First-principles data

- 2H-WSSe, -2% biaxial strain in the (0001) plane: GFN1-xTB (tight binding) energy relative to the unstrained cell 10.11 meV/atom, mean in-plane stress, positive in tension -4.750 GPa
- PAsO4 (Pnma), -3% biaxial strain in the (100) plane: rev-vdW-DF2 mean electron effective mass 1.18 electron masses
- SiO2 (P6422): HSE06+D3(BJ) theoretical smallest direct gap 7.693 eV [expt.: SiO2 (P42/mnm): optical gap 8.75 eV (single crystal, 290 K, optical absorption threshold)]
- Ta2LiNaS6 (Cmmm): TPSS density of states within about 0.2 eV of the Fermi level 0.183 states/eV per atom
- sodium carbonate (C2/m), +1.2% biaxial strain in the (001) plane: PBE0@PBE theoretical smallest direct gap 6.458 eV
- CdZnCl4, sheet, +3% biaxial strain in its plane: PW91 theoretical band gap 3.8 eV
- Rh2LiSi2 (P4/mbm): PBE bulk modulus 166 GPa
- Al2YScO6 (P-3m1), -2% biaxial strain in the (0001) plane: GLLB-SC mean electron effective mass 0.47 electron masses